At the DFT (PBEsol) level, N<sub>4</sub>Zr<sub>5</sub> [R-3m] shows an electronic density of states near the Fermi level (within about 0.2 eV) of 0.512 states/eV per atom.

According to PET-OMat-S (machine-learned potential), WGe2 [Fddd] has a volume per atom of 15.5 Å³/atom.

According to MACE-MPA-0+D3(BJ) (machine-learned potential), LiTaS3 [Pnma] has a bulk modulus of 50 GPa.

At the hybrid DFT (HSE06) level, Co4Ni4N [I4/mmm] (remark: doubtful) shows a volume per atom of 11.0 Å³/atom.

In experiments on C20H10N2 (P-1), the volume is 10.24 Å³/atom (100 K, diffraction). At the r2SCAN+D3(BJ) level, C<sub>20</sub>H<sub>10</sub>N<sub>2</sub> [P-1] shows a volume per atom of 9.9 Å³/atom.

According to DFT (r2SCAN), BiP<sub>3</sub>Rh<sub>4</sub>S<sub>4</sub> [P1] (ordered P1 structure with 42% unlike-atom pairs) has a volume per atom of 16.3 Å³/atom.

At the rev-vdW-DF2 level, Ir<sub>3</sub>Ta [R-3m] shows an electronic density of states near the Fermi level (within about 0.4 eV) of 0.397 states/eV per atom.

According to r2SCAN+D3(BJ)-ATM, K2TaNbO6 [Cm] (-1% uniaxial strain along [001]) has an electron effective mass of 0.49 m_e.